Crystal; Symmetry; lab value; Method; Remark; Result
anti-K2NiF4-type Ba4Sb2O; -; -; PET-OMat-S+D3(BJ) (machine-learned potential); -; "isotropic shear modulus μ (Hill approximation) 21.26 GPa; Young's modulus (Voigt–Reuss–Hill average) 53.51 GPa; stiffness matrix element C11 74.81 GPa; stiffness matrix element C12 19.74 GPa; stiffness matrix element C13 20.69 GPa; stiffness matrix element C33 62.03 GPa"
zinc-blende SiGe; F-43m; -; PBEsol; -; "isotropic shear modulus μ (Hill approximation) 56.30 GPa; Young's modulus (Voigt–Reuss–Hill average) 137.3 GPa; relative energy vs. the P3m1 polymorph -5.81 meV per atom"
tungsten; -; shear modulus 150 GPa (soft), Young's modulus 400 GPa (wire), C11 501 GPa (bcc), C12 198 GPa (bcc, single crystal, 298 K), C44 151.4 GPa (cubic, single crystal, 293 K); GFN1-xTB (tight binding); -; "isotropic shear modulus μ (Hill approximation) 139.9 GPa; Young's modulus (Voigt–Reuss–Hill average) 360.5 GPa; stiffness matrix element C11 423.9 GPa; stiffness matrix element C12 213.6 GPa; stiffness matrix element C44 169.4 GPa"
Bi5AsSe3Te3; P3m1; -; rVV10; -; "isotropic shear modulus μ (Hill approximation) 21.68 GPa; Young's modulus (Voigt–Reuss–Hill average) 54.79 GPa; stiffness matrix element C11 77.95 GPa; stiffness matrix element C12 22.98 GPa; stiffness matrix element C13 26.82 GPa; stiffness matrix element C33 46.96 GPa"
Ta2NbCo9; P4/mmm; -; MACE-MPA-0 (machine-learned potential); -; "isotropic shear modulus μ (Hill approximation) 114.7 GPa; Young's modulus (Voigt–Reuss–Hill average) 296.6 GPa; stiffness matrix element C11 339.4 GPa; stiffness matrix element C12 186.3 GPa; stiffness matrix element C13 187.4 GPa; stiffness matrix element C33 346.7 GPa"
MnFeNi; Fmm2; MnFeNi (alloy, Fm-3m): shear modulus 76.1 GPa (293 K); MEAM (force field); -; "isotropic shear modulus μ (Hill approximation) 53.76 GPa; Young's modulus (Voigt–Reuss–Hill average) 145.2 GPa; Hill-averaged Poisson ratio 0.350; polycrystalline longitudinal elastic wave velocity vl 5.406 km s⁻¹; shear sound speed (polycrystalline) 2.598 km s⁻¹; elastic Debye temperature θD 382.2 K"
CoPd2Ni; P2/m; -; EAM (force field); -; "isotropic shear modulus μ (Hill approximation) 56.21 GPa; Young's modulus (Voigt–Reuss–Hill average) 152.2 GPa; Hill-averaged Poisson ratio 0.353; polycrystalline longitudinal elastic wave velocity vl 4.886 km s⁻¹; shear sound speed (polycrystalline) 2.326 km s⁻¹; elastic Debye temperature θD 329.6 K"
Mn5FeSi2; Amm2; -; SevenNet-0 (machine-learned potential); doubtful: it relaxed to a cell whose proportions differ from the given one's by over 8%; "isotropic shear modulus μ (Hill approximation) 44.06 GPa; Young's modulus (Voigt–Reuss–Hill average) 122.8 GPa; Hill-averaged Poisson ratio 0.394; polycrystalline longitudinal elastic wave velocity vl 5.913 km s⁻¹; shear sound speed (polycrystalline) 2.473 km s⁻¹; elastic Debye temperature θD 372.9 K"